DFT results

[HSE06] MgGeN2 (magnesium germanium nitride) in P3m1, -3% strain applied along the [0001] axis: calculated minimum vertical band gap = 1.474 eV; vs experiment: MgGeN2 (Pna21): band gap 4.28 eV (film, optical transmittance)
[PET-OMAD-S (machine-learned potential)] KRhSe2 in R3m, -1.5% (0001) biaxial strain: E_strain = 4.014 meV per atom, mean biaxial stress (tension positive) = -1.899 GPa